DFT results

Ir₇Pt [Fm-3m, #225], point defect Oᵢ⁰, 32 atoms per supercell; DFT-r2SCAN; electronic density of states near the Fermi level (within about 0.4 eV): 1.001 states/eV per atom
La₂Pt₃InGa₄ [P-4m2, #115], point defect In_La⁰, 30 atoms per supercell; DFT-r2SCAN; average nearest-neighbor outward relaxation at the defect site: 0.009 angstrom; largest displacement of a host atom: 0.135 angstrom
Na₃FeF₆ [P2₁/c, #14], point defect Hᵢ⁰, relative to the pure elements, supercell of 40 atoms; DFT-HSE06 (remark: doubtful: it includes the strain energy of another functional's geometry); E_f: 1.10 eV
Li₄SeO₅ [C2/c, #15], point defect Nb_Se, 1/4 substitution; SCAN (remark: doubtful: it includes the strain energy of another functional's geometry); substitutional energy: -4.84 eV
Hf₃RuCu₂ [P4/mmm, #123]; OFR2; electronic density of states near the Fermi level (within about 0.2 eV): 0.956 states/eV per atom
ordered In₀.₅Al₀.₅Cl₃, point defect Se_Cl in a sheet, 1/24 substitution; r²SCAN+D3(BJ)-ATM; total spin magnetic moment of the cell: 1 μ_B; maximum spin magnetic moment on a single atom: 0.639 μ_B
V₄AlC₂P [P-6m2, #187]; HSE12s; electronic density of states near the Fermi level (within about 0.4 eV): 0.308 states/eV per atom
CaTi2Ir3 [P4/mmm], neutral Ca interstitial, 54-atom cell, from the pure elements; DFT-r2SCAN (remark: doubtful); E_f: 5.73 eV
Mg₇In [C2/m, #12], point defect Zn_In, 1/4 substitution; MS-B86bl; electronic density of states near the Fermi level (within about 0.4 eV): 0.410 states/eV per atom
dolerophanite (Cu₂SO₅); DFT-r2SCAN; V/N: 12.0 Å^3/atom; vs measured: volume 11.94 Å³/atom (diffraction)
Hf₃Sb [I-4, #82], (1 0 0) slab, t_film = 11.1 Å; PET-OMat-S (machine-learned potential); γ_surf: 1.53 J/m2
Ag5RhCo6Al4 [Fmm2]; DFT-PBEsol; formation energy: -0.09 eV per atom
In₅N₂P₂Sb [I-4m2, #119]; DFT-PBEsol; cell parameter a: 3.917 angstrom; lattice constant c: 29.31 angstrom; density ρ: 5.802 g cm⁻³; mean nearest-neighbour (NN) spacing: 2.373 angstrom; shortest interatomic contact: 2.219 angstrom
Ba₂SrCaSe₂S₂ [P2/m, #10]; r²SCAN-L (remark: doubtful: it includes the strain energy of another functional's geometry); energy of mixing ΔE_mix (reference states: Ba₂SrCaSe₄ and Ba₂SrCaS₄, both in space group P2/m): 8.478 meV/atom
CdHg2Te3 [I-4m2], (100) surface, 9.2 Å film; DFT-HSE06 (remark: doubtful: it includes the strain energy of another functional's geometry); γ_surf: 0.16 J/m2
Sc₄P₃Te [P6₃/mmc, #194], point defect Se_P (site 1 of 2), 1/18 substitution; PET-MAD-S 1.6 (machine-learned potential); substitutional energy: -0.52 eV
L21 CeCu₂In, point defect Au_Cu, 1/16 substitution; PET-OMat-S (machine-learned potential); substitutional energy: -0.67 eV
Cd₄HgSSe₄ [Imm2, #44]; DFT-PBEsol; Hill shear modulus: 15.49 GPa; VRH-averaged elastic modulus E: 42.38 GPa; ν_VRH: 0.368; longitudinal wave velocity of the polycrystalline aggregate: 3.512 km s⁻¹; vt (polycrystal): 1.604 km s⁻¹
MgTi₅N₆ [C2/m, #12], (0 1 0) slab, t_film = 8.9 Å; DFT-HSE06; theoretical bandgap: 0.00 eV
SrBi2O4 [C2/m], Pd substituting for Bi (site 2 of 2), 25% Pd; vdW-DF-C09 (remark: doubtful: the moment doesn't fit the electron count, so bands are partly filled on this k-mesh); total spin magnetic moment of the cell: 0.801 μ_B; maximum spin magnetic moment on a single atom: 0.299 μ_B
YGe [Pnma], (100) surface, 3.9 Å film; SevenNet-l3i5 (machine-learned potential); γ_surf: 1.25 J/m2
CoI3 [C2/m]; r²SCAN+rVV10; V/N: 30.9 Å^3/atom
HfPtGe [Pnma], neutral Ge vacancy, 24-atom cell, from the pure elements; DFT-r2SCAN; E_f: 2.08 eV
K₃NaP₂O₆F₂ [P-3m1, #164], point defect Fᵢ⁰, relative to the pure elements, supercell of 42 atoms; DFT (LDA) (remark: doubtful: it includes the strain energy of another functional's geometry); E_f: -0.65 eV